DFT results

Compound & Space group & System & Method & Remark & Result & experiment \\
\hline
orthorhombic VTa$_2$NbC$_4$ & Pmm2, #25 & -2.25% uniaxial strain parallel to [100] & r²SCAN & - & computed VBM–CBM gap 0.00 eV & - \\
tetragonal Ge$_3$HfSn$_2$O$_9$ & P4mm, #99 & - & PBE & - & hole eff. mass (directional harmonic avg.) 1.703 m_0 & - \\
orthorhombic NbRuRhCo & Pmmm, #47 & (001) in-plane biaxial strain of +4.5%, no out-of-plane cell relaxation & LDA & - & electronic density of states near the Fermi level (within about 0.2 eV) 1.052 states/eV per atom; average v$_F$ 3.545 10⁵ m/s & - \\
MgSiP2 & Pna21 & - & PET-OMat-S (machine-learned potential) & - & heat of formation -0.43 eV atom⁻¹ & - \\
δ-ZrH$_2$ & - & - & r²SCAN & - & atomic volume 9.2 Å³/atom & ZrH2 (I4/mmm): volume 9.13 Å³/atom (diffraction) \\
hexagonal BiCu & P6$_3$/mmc, #194 & - & PBE & - & electronic density of states near the Fermi level (within about 0.2 eV) 0.417 states/eV per atom; average v$_F$ 8.581 10⁵ m/s & - \\
rock-salt TiC & Fm-3m & - & PBE & - & VRH Poisson's ratio 0.214; longitudinal acoustic velocity (polycrystalline average) 10.05 km s⁻¹; polycrystalline shear wave velocity 6.064 km s⁻¹; Debye temperature from elastic wave velocities 920.8 K & Poisson's ratio 0.19, longitudinal speed of sound 10.12 km/s (ceramic, ultrasonic pulse-echo), transverse speed of sound 6.1 km/s (ceramic, 96% dense, pulse-echo ultrasonic), Debye temperature 860 K (calorimetric) \\
trigonal MnZnO$_2$ & P3m1, #156 & (0001)-plane biaxial strain: +3% & rigid-ion Morse (force field) & - & elastic strain energy 5.955 meV atom⁻¹; half-trace of the in-plane stress tensor (compression negative) 1.294 GPa & - \\
β-SnSe & - & - & rev-vdW-DF2 & - & unit-cell parameter a 4.263 Å; lattice parameter b 11.76 Å; cell parameter along the c axis 4.273 Å; ρ$_{calc}$ 6.132 g/cc; average nearest-neighbor distance 2.741 Å & SnSe (orthorhombic distorted rock salt, Pnma): density 6.18 g/cm³ (300 K) \\
cubic La$_2$Sn$_2$O$_7$ & Fd$\bar{3}$m, #227 & in the La$_2$Pt$_2$O$_7$ lattice & PBEsol & - & hole eff. mass (directional harmonic avg.) 1.039 m_0 & - \\
tetragonal Hf$_2$N & P4$_2$/mnm, #136 & (001)-plane biaxial strain: +2.4% & PBEsol & without LO-TO splitting & ω$_{max}$(Γ) 560 cm-1 & - \\
CuF$_2$ & - & two-dimensional (2D) nanosheet & r²SCAN & - & E$_{vac}$ − E$_{CBM}$ 6.48 eV & - \\